Computed values

| compound | space group | case | observed | theory | result |
|---|---|---|---|---|---|
| CoNi3Cu2 | No. 31 | (100) surface plane, 4.9 Å film | - | PBEsol | calculated bandgap 0.00 eV |
| VOF2 | P21/c | Cl substituting for O, 1 in 8 | - | r2SCAN | total magnetic moment per cell 9 Bohr magnetons; maximum atom-resolved spin moment 1.451 Bohr magnetons |
| InAlP2 | No. 6 | Mg-on-In substitution (site 3 of 3), 1 in 6 | Al0.5In0.5P (alloy, F-43m): smallest direct gap = 2.69 eV (film, 5 K) | HSE06 | calculated maximum gap around the Fermi energy 2.004 eV; calculated HOMO-LUMO gap 0.000 eV |
| TaPt2Si3 | Pmc21 | (010) surface, 9.3 Å film | - | r2SCAN | vacuum work function 4.15 eV |